DFT results

compound & space group & experiment & theory & volume per atom [Å³ per atom] \\
\hline
VO & P-1 & VO (Fm-3m): volume = 8.57 Å³/atom (diffraction) & SCAN & 11.1 \\
Ac4Si3 & I-43d & - & DFT-r2SCAN & 33.1 \\
tetragonal palladium platinum sulfide PdPtS2 & P4_2/m, #84 & - & DFT-r2SCAN & 17.4 \\
orthorhombic Al2GeV2O10 & Cmcm, #63 & - & r²SCAN+U & 10.8 \\
monoclinic bismuth tantalum vanadium oxide Bi4TaV3O16 & C2, #5 & - & r²SCAN+U & 13.0 \\
triclinic Cs2GeTe3 & P-1, #2 & - & DFT-HSE06 & 48.3 \\
monoclinic hafnium pyrophosphate (HfP2O7) & P2_1, #4 & - & DFT-r2SCAN & 14.7 \\
hexagonal Li2PdPt intermetallic & P-6m2, #187 & - & DFT-r2SCAN & 13.6 \\
rhombohedral bismuth antimonide BiSb3 & R-3m, #166 & - & DFT-r2SCAN & 33.3 \\
BiCd2SbI4 & R3m & - & r²SCAN+rVV10 & 36.4 \\
orthorhombic GdMnCu4 intermetallic & Cmmm, #65 & - & DFT-r2SCAN & 15.4 \\
Ni2Cu8Al & I4/mmm & - & DFT-r2SCAN & 11.4 \\
trigonal AlB2P2N & P3m1, #156 & - & DFT-r2SCAN & 11.4 \\
orthorhombic SmReCo intermetallic & Imma, #74 & - & DFT-r2SCAN & 17.8 \\
V7Si2N10 & P63/mmc & - & DFT-r2SCAN & 9.1 \\
hexagonal MoB3As5 & P6_3mc, #186 & - & DFT-r2SCAN & 15.4 \\